Calculated properties

vdW-DF3-opt2 predicts that Nb₃Sc₂Zn in P4/mmm, #123 has a volume of 18.4 Å³ per atom.

r2SCAN predicts that Zn₂InAl₃O₈ in R3̄m, #166 has a volume of 10.2 Å³ per atom.

r2SCAN predicts that K₂SeCl₄ in I4/mmm, #139 has a volume of 30.0 Å³ per atom.

PBEsol gives PdCd in Pnma, #62 a volume of 16.6 Å³ per atom. As measured, PdCd (P4/mmm) has a volume of 16.64 Å³/atom (diffraction).

r2SCAN gives SrHfSi₂O₇ in Cmcm, #63 a volume of 12.9 Å³ per atom.

PET-OMat-S (machine-learned potential) gives CaCuP in P6₃/mmc, #194 a volume of 18.5 Å³ per atom.

HSE06 predicts that NaInSnF₆ in P312, #149 has a volume of 19.0 Å³ per atom.

HSE06 gives BaAu₄ZnIn in I4̄m2, #119 a volume of 21.4 Å³ per atom.

LDA gives ScAuGe in P63mc (+1% uniaxial strain along [11-20]) a volume of 17.9 Å³ per atom. Experimentally, unstrained ScAuGe (P63mc) has a volume of 18.34 Å³/atom (diffraction).

MACE-MPA-0 (machine-learned potential) predicts that HfTi₃Al₂ in P3̄m1, #164 has a volume of 17.3 Å³ per atom.

PET-MAD-S 1.6 (machine-learned potential) predicts that chalcopyrite silver aluminium diselenide in I4̄2d, #122 has a volume of 24.6 Å³ per atom. In experiments on it, the volume is 23.83 Å³/atom (diffraction).

GFN1-xTB (tight binding) gives 2H-tungsten(IV) sulfide in P6₃/mmc, #194 (+1% uniaxial strain parallel to [112̄0]) (remark: doubtful: it relaxed to a cell whose proportions differ from the given one's by over 8%) a volume of 17.2 Å³ per atom. Experiment gives unstrained WS2 (P63/mmc) a volume of 17.68 Å³/atom (diffraction).

r2SCAN+D3(BJ)+SOC predicts that brownmillerite-type Sr₂In₂O₅ (+0.8% uniaxial strain parallel to [100]) has a volume of 15.5 Å³ per atom. Measurements on unstrained Sr2In2O5 (Ima2) find a volume of 15.46 Å³/atom (diffraction).

LDA predicts that CdHgZn₂Te₄ in I4̄, #82 has a volume of 30.3 Å³ per atom.

r2SCAN predicts that Mg₃Pt₆CoNi₂ in C2/m, #12 has a volume of 14.2 Å³ per atom.

optPBE-vdW predicts that In₂Ga₃N₂As₃ in Imm2, #44 has a volume of 20.6 Å³ per atom.

LDA gives GaBP2 in R3m (+0.5% biaxial strain in the (10-10) plane) a volume of 15.4 Å³ per atom.

HSE06 predicts that GaAl₃As₂PSb in Pm, #6 ((001) in-plane biaxial strain of -0.5%) has a volume of 23.6 Å³ per atom.

PBEsol gives Nb₃Si₅As in C2, #5 a volume of 14.6 Å³ per atom.

HSE06 gives Ti₂SiC in P4/mmm, #123 (-0.5% uniaxial strain parallel to [100]) a volume of 13.0 Å³ per atom.

MACE-MPA-0 (machine-learned potential) predicts that MgRuO₄ in Pnc2, #30 has a volume of 11.1 Å³ per atom.

PBEsol gives Ta₃MoRu₄Au₄ in Imm2, #44 a volume of 15.9 Å³ per atom.

PBEsol predicts that rutile-type chromium(IV) oxide (remark: not the ground state) has a volume of 9.3 Å³ per atom. Experiment gives it a volume of 9.50 Å³/atom (diffraction).

PBEsol gives CdZn₃SeTe₃ in Amm2, #38 a volume of 28.0 Å³ per atom.

LDA predicts that MgLaZn in P6̄2m, #189 has a volume of 23.3 Å³ per atom.

r2SCANh+SOC predicts that Hg₂ZnSeTe₂ in Imm2, #44 (at 3 gigapascals) has a volume of 28.9 Å³ per atom.

PBEsol predicts that AlPbP in P3m1, #156 has a volume of 25.3 Å³ per atom.

r2SCAN predicts that indium gallium zinc oxide in R3m, #160 ((101̄0) in-plane biaxial strain of -1%) has a volume of 11.6 Å³ per atom.

PET-MAD-S 1.6 (machine-learned potential) predicts that Li₂CsCl₃ in Immm, #71 has a volume of 24.2 Å³ per atom.

PBEsol gives TaNb₃Au₆ in Amm2, #38 a volume of 17.0 Å³ per atom.

PBEsol gives cadmium aluminum oxide in P4̄2m, #111 a volume of 13.1 Å³ per atom.

r2SCAN-L predicts that HfNb₃P₄ in Pm3̄m, #221 has a volume of 16.7 Å³ per atom.